DFT results

crystal & symmetry & system & method & remark & result & observed \\
\hline
trigonal Ga3InTe4 & P3m1 & uniaxial [1-100] strain of +2%, laterally clamped & PBE+D3(BJ) & - & E_strain 2.341 meV atom⁻¹; uniaxial tensile stress (negative in compression) 1.276 GPa & - \\
hexagonal ZnSe (zinc(II) selenide) & P6_3mc & in the ZnS lattice & DFT (PBEsol) & - & lowest zone-centre optic mode frequency (negative when imaginary) 16.06 cm-1; average electronic part of the relative permittivity 7.064 & unstrained ZnSe (phase not stated): electronic permittivity = 5.9 (optical dielectric constant) \\
trigonal Mo2S3Se & P3m1 & under uniaxial strain of -3% in the [1-100] direction & rSCAN & - & calculated band-gap energy 0.83 eV & Mo2S3Se (alloy, P63/mmc): optical gap = 1.79 eV (1 layer, photoluminescence) \\
tetragonal TiHfPb2O6 & P4mm & - & DFT-LDA & doubtful: it includes the strain energy of another functional's geometry & heat of formation -2.76 eV atom⁻¹ & - \\
monoclinic SnGe3Se3Te & Pm & under +5.4% shear between [100] and [010] & rev-vdW-DF2 & - & calculated E_g (direct) 0.421 eV & - \\
ReWS4 & - & two-dimensional structure & DFT-LDA & - & electronic DOS in a window of about ±0.2 eV centered on the Fermi energy 0.492 states/eV per atom & - \\
rhombohedral Al8P7N & R3m & - & MACE-MPA-0 (machine-learned potential) & - & bulk elastic modulus 98 GPa & - \\
monoclinic Ta2SnMnO8 & C2/m & +1.6% (100) biaxial strain & DFT (PBEsol) & - & maximum first-shell bond length around tin 2.086 Å; (100) out-of-plane strain -1.478 % & - \\
triclinic SiO2 (silicon dioxide) & P1 & +0.5% (001) biaxial strain & PBE+D4 & - & calculated band-gap energy 5.64 eV & unstrained SiO2 (phase not stated): band gap = 9.0 eV (indirect) \\
tetragonal MgPdSr2O4 & P4/mmm & - & DFT (PBEsol) & - & density 4.441 g cm⁻³; mean distance to the closest neighbouring atom 2.078 Å; a-axis length 3.868 Å; c-axis lattice parameter 9.246 Å; Mg-site bond length averaged over the 2 nearest neighbours 1.854 Å & - \\
hexagonal Na6CS & P-6m2 & - & RPBE & - & calculated band-gap energy 0.00 eV & - \\
monoclinic Zr3CN2 & C2/m & - & DFT-LDA & doubtful: it includes the strain energy of another functional's geometry & energy relative to the C2/m ordering with 50% unlike pairs -2.932 meV atom⁻¹ & - \\
monoclinic Ti2GeSi3 & C2 & -3% (001) biaxial strain & DFT (PBEsol) & - & maximum first-shell bond length around titanium 2.718 Å; (001) out-of-plane strain 0.924 % & - \\
rhombohedral HfSi5N8 & R-3m & - & PET-OMat-S (machine-learned potential) & - & heat of formation -0.92 eV atom⁻¹ & - \\
orthorhombic Sn3Cu6Ag6Sb & Pmm2 & -3% (001) biaxial strain & MACE-MPA-0 (machine-learned potential) & - & E_strain 7.588 meV atom⁻¹; mean in-plane stress σ_∥ (positive = tensile) -2.317 GPa & - \\
TiCdCl6 & - & two-dimensional structure, biaxial strain ε_∥ = +0.8% & DFT (PBEsol) & without LO-TO splitting & highest phonon wavenumber at q = 0 (without LO–TO splitting) 373 cm-1 & - \\
AuCu9Ga2 & P3m1 & +0.8% biaxial strain in the (0001) plane & PBE+D3(BJ) & doubtful & electronic DOS in a window of about ±0.4 eV centered on the Fermi energy 0.323 states/eV per atom & - \\
rhombohedral CdSnAs2 (cadmium tin arsenide) & R-3m & - & revTPSS & - & electronic DOS in a window of about ±0.2 eV centered on the Fermi energy 0.554 states/eV per atom; mean Fermi speed 7.540 10⁵ m/s; total energy with respect to the I-42d structure 53.63 meV atom⁻¹ & - \\
SnCdSeTe & R3m & - & DFT-LDA & - & heat of formation -0.32 eV atom⁻¹ & - \\
hexagonal TiC (titanium monocarbide) & P6_3/mmc & - & PET-OMat-S (machine-learned potential) & - & average volume per atom 12.2 Å³ per atom & TiC (Fm-3m): volume = 10.13 Å³/atom (diffraction) \\
open-framework silicon (Si24) & - & - & r2SCAN meta-GGA & - & average volume per atom 21.8 Å³ per atom & Si (Fd-3m): volume = 20.02 Å³/atom (300 K, diffraction) \\
monoclinic Ge7Se6Te & C2/m & - & PBE0 & - & calculated band-gap energy 0.81 eV & - \\
cubic Zn4Se3O & P-43m & - & PBE+D4 & - & average volume per atom 19.8 Å³ per atom & - \\
PtGeSeTe & P4/mmm & - & r2SCAN meta-GGA & - & average volume per atom 21.3 Å³ per atom & - \\